Computed values

[r2SCAN meta-GGA] BaNiCuSb2 (I-4m2): electrons per atom (filled shells, Ba 5p) = 6.0, band centre from the Fermi level (filled shells, Ba 5p) = -13.68 eV, electrons per atom (filled shells, Ni 3d) = 9.0, band centre from the Fermi level (filled shells, Ni 3d) = -1.58 eV, electrons per atom (filled shells, Cu 3d) = 9.8, band centre from the Fermi level (filled shells, Cu 3d) = -3.34 eV
[r2SCAN+rVV10] AgInTe2 (P-4m2): bulk modulus = 45 GPa; vs observed: AgInTe2 (I-42d): bulk modulus = 34.01 GPa (powder)